We ran SCAN on ordered Hf₀.₂₅Ti₀.₇₅O₂ [Pm] (-2% equibiaxial strain in (001)) (remark: doubtful) and found that its hole mass (harmonic mean over directions) is 3.760 m_e.
When InBSF₄ [F-43m] is calculated with GGA-PBEsol, the volume is 12 Å³/atom.
When Fe7Pt [Cmmm] is calculated with EAM (force field), the bulk modulus is 206 GPa.
When PdPtNi₂Si₄ [Pm] (uniaxial strain ∥ [010]: +4.5%, transverse dimensions constant) is calculated with LDA+SOC, the density of states within about 0.2 eV of the Fermi level is 0.277 states/eV per atom.
When CdRuP₂ [R3m] (using the ZnRuP₂ cell parameters) is calculated with GGA-PBEsol, the density of states within about 0.2 eV of the Fermi level is 0.803 states/eV per atom and the mean Fermi velocity is 3.867 10⁵ m/s.
When Sn₂Ge₅Pb [P3m1] is calculated with GFN1-xTB (tight binding), the volume is 28 Å³/atom.
When ZrSi₄GeN₈ [I-4] (+1.6% (001) biaxial strain, out-of-plane dimension fixed) is calculated with r²SCAN, the mean distance to the nearest neighbour is 1.781 Å, the shortest distance from Ge to its first shell of neighbours is 1.924 Å and the longest distance from Ge to its first shell of neighbours is 1.924 Å.
We ran GGA-PBE on cubic perovskite CsHgF3 [Pm-3m] and found that its density is 6.377 g/cm³, its mean distance to the nearest neighbour is 2.527 Å, its lattice constant a is 4.667 Å and its mean distance from the Hg site to its 6 nearest neighbours is 2.334 Å. When it is measured, a = 4.57 Å (cubic perovskite).
When KAlSiO4 [P31c] (-3% biaxial strain in the (0001) plane) is calculated with GLLB-SC, the hole mass (harmonic mean over directions) is 2.224 m_e.
We ran LAK on cubic TiO₂ [Fm-3m] and found that its volume is 9 Å³/atom. As measured, TiO2 (P42/mnm) has a volume of 10.41 Å³/atom (diffraction).
We ran GGA-PBE on a sheet of BiSbIBr5 (+1.5% biaxial strain in its plane) and found that its mean distance to the nearest neighbour is 2.881 Å, its height between the outermost atoms is 3.524 Å, its shortest distance from Sb to its first shell of neighbours is 2.816 Å and its longest distance from Sb to its first shell of neighbours is 3.059 Å.
We ran PBE+D3(BJ) on Mg₂SiO₄ [Fd-3m] and found that its lowest optical phonon at the zone centre (negative if imaginary) is 209.1 cm⁻¹.
When HfZrO4 [Pc] (-3% biaxial strain in the (001) plane) is calculated with PET-OMat-S+D3(BJ) (machine-learned potential), the energy relative to the unstrained cell is 25.55 meV/atom and the mean in-plane stress, positive in tension is -11.70 GPa.
When CoZnSn8 [C222] is calculated with PET-OMat-S (machine-learned potential), the formation energy is 0.0 eV/atom.
When Hf₂GeSiTe₂ [P-4m2] is calculated with GGA-PBEsol (remark: doubtful), the lattice constant c is 9.192 Å.
When Li₂AgAl [Fm-3m] is calculated with RPBE, the bulk modulus is 42 GPa.
When Pb₃CdSn₂Se₆ [Cmmm] is calculated with SevenNet-0 (machine-learned potential), the formation energy is -0.5 eV/atom.
We ran GGA-PBE on ordered GaSb₀.₇₅As₀.₂₅ [Cm] (+2% equibiaxial strain in (001)) and found that its lattice constant a is 16.32 Å, its lattice constant b is 4.395 Å, its lattice constant c is 7.404 Å, its density is 5.126 g/cm³, its mean distance to the nearest neighbour is 2.616 Å and its shortest distance from Sb to its first shell of neighbours is 2.646 Å.
We ran revPBE on Ir2ZnB2 [I4/mmm] (-3.6% biaxial strain in the (001) plane) (remark: doubtful) and found that its energy relative to the unstrained cell is 28.79 meV/atom.
When HfSiC₂ [P3m1] is calculated with PET-OMat-S (machine-learned potential), the elastic constant C44 is 35.33 GPa.
When ordered Sc₀.₅In₀.₅N [P4/mmm] (at 6 gigapascals) is calculated with GGA-PBEsol, the lowest optical phonon at the zone centre (negative if imaginary) is 154.4 cm⁻¹.
When PbHfO₂F₂ [R3m] is calculated with GGA-PBEsol, the hole mass (harmonic mean over directions) is 3.304 m_e.
We ran rev-vdW-DF2 on HfTiSSe3 [P3m1] and found that its volume is 23 Å³/atom.
We ran PET-OMAD-S (machine-learned potential) on La₂Y₂Si₃ [P-6m2] and found that its formation energy is -0.4 eV/atom.